Simulation summary

We ran DFT-PBE on orthorhombic Na2Si2O5 (Ccc2, #37) and found that its volume is 14.2 Å³/atom. Measurements on Na2Si2O5 (P21/c) find a volume of 13.64 Å³/atom (diffraction).

When monoclinic HfGeSiN4 (Cm, #8) is calculated with PET-OMAD-S (machine-learned potential), the lowest zone-center optical phonon frequency (negative if imaginary) is 63.79 cm^-1.